| Crystal | Space group | System | Method | Remark | Result | experiment |
|---|---|---|---|---|---|---|
| LaAgTiO4 | P4/nmm, #129 | - | HSEsol | - | magnetic moment 0.00 μB/atom | - |
| Hg2WO4 | C2/c | - | r²SCAN | - | shear modulus 19 GPa; Young's modulus 53 GPa | - |
| ThTi2O6 | C2/m | F on O's site | the study of a defect (r²SCAN, against HSE06's band edges, with one trapped carrier's self-interaction removed) | - | defect's formation energy in mid-gap, under the growth that favours it -1.32 eV | - |
| Al24TiB7N32 | P1 | - | HSE | - | calculated band gap 2.65 eV | - |
| ZnGaAsS | R3m, #160 | - | GGA-PBEsol | - | formation energy -0.53 eV/atom | - |
| BaCu2SnS4 | P3121 | - | r²SCAN | - | bulk modulus 59 GPa | - |
| MgF2 | Pa-3 | - | r²SCAN+rVV10 | - | shear modulus 64 GPa; Young's modulus 164 GPa | MgF2 (P42/mnm): shear modulus 54.7 GPa, Young's modulus 114 GPa (polycrystal) |
| Sc11Ga20RuO48 | F222, #22 | - | HSE | - | calculated band gap 2.70 eV | - |
| Y4InN3 | P6_3/mmc, #194 | (21-30) slab | r²SCAN+rVV10 | - | surface energy 1.66 J/m2 | - |
| Dy3Cd5 | Cmmm | - | r²SCAN | - | formation energy -0.34 eV/atom | - |
| OsW23N48 | C222, #21 | - | r²SCAN | - | density 5.67 g/cm³; energy above competing phases 206 meV/atom; cohesive energy 6.10 eV/atom | - |
| La4PtTe3 | Cmmm, #65 | - | a search for surface states (r²SCAN, from the crystal's gap and with no slab) | with no slab calculated | calculated semilocal surface band gap 0.00 eV | - |
| LiMnO2 | Pmmn | - | r²SCAN+U | - | volume 9.2 Å³/atom | volume 9.24 Å³/atom (diffraction) |
| ZnMnSn2O6 | R3, #146 | - | r²SCAN | - | magnetic moment 0.00 μB/atom | - |
| Zr4ON4 | C2/m, #12 | - | r²SCAN | - | magnetic moment 0.00 μB/atom | - |
| YBiO4 | P2/c | - | r²SCAN | - | formation energy -2.21 eV/atom | - |